DFT results

Task: estimate the sX-LDA result for lithium hexafluorostannate (Li2SnF6) (P-31m).
Answer: calculated band gap 8.63 eV

Q: What does DFT-LDA give for PtNi3Al4 (Im-3m)?
A: The energy of formation is -0.74 eV/atom.

Task: estimate the LC-ωPBE result for LaAl4AgS8 (R3m).
Answer: volume 20.1 Å³/atom

Q: What does rev-vdW-DF2 give for KReCl6 (R-3)?
A: The density of states within about 0.2 eV of the Fermi level is 0.579 states/eV per atom, the spin polarisation near the Fermi level is 99.98 % and the largest spin moment on one atom is 1.531 μB.

Q: What does r²SCAN give for CsYO2 (R-3m)?
A: The volume is 18.6 Å³/atom.

Q: What does optPBE-vdW give for Rh2PdZn3 (P4/mmm)?
A: The energy of formation is -0.45 eV/atom.

Task: estimate the HSE12s result for ordered In0.75Al0.25As0.25Sb0.75 (Amm2).
Answer: calculated smallest direct gap 0.415 eV and hole mass (harmonic mean over directions) 0.085 m_e

Q: What does r²SCAN give for Zr3IrAu2Zn3 (P-62m)?
A: The phonon-limited resistivity at 300 K is 52.2 μΩ cm.

Q: What does rSCAN give for fcc palladium (+3.6% [110] uniaxial strain, lateral dimensions fixed)?
A: The density of states within about 0.2 eV of the Fermi level is 2.199 states/eV per atom, the mean Fermi velocity is 2.865 10⁵ m/s, the Drude plasma energy (mean over directions) is 7.128 eV, the resistivity times mean free path, ρλ (mean over directions) is 4.501 10⁻¹⁶ Ω m², the energy relative to the unstrained cell is 13.67 meV/atom and the uniaxial stress, positive in tension is 7.628 GPa.
Measurements on unstrained Pd (Fm-3m) find a plasma energy of 5.46 eV (Drude fit by eye to infrared optical constants).

Task: estimate the HSE result for BaRh2GaAs (I4mm).
Answer: lowest optical phonon at the zone centre (negative if imaginary) 89.21 cm⁻¹

Task: estimate the PET-OMat-S (machine-learned potential) result for Sn3Si11 (I-4m2).
Answer: bulk modulus 72 GPa

Task: estimate the PET-MAD-S 1.6 (machine-learned potential) result for ordered Cd0.5Hg0.5S0.75Te0.25 (Pm).
Answer: volume 27.9 Å³/atom